At the r2SCAN level, Ir₆MnV in P4/mmm, tetragonal shows a 400–700 nm absorption cross section per volume of a sphere in water in the small-particle limit of 6.7 μm²/μm³ and a 700–1350 nm absorption cross section per volume of a sphere in water in the small-particle limit of 2.8 μm²/μm³.
In experiments on KI (Fm-3m), the formation enthalpy is -330 kJ/mol (298 K, thermochemical table). At the r²SCAN+rVV10 level, KI in Fm-3m shows a ΔEf of -1.69 eV atom⁻¹.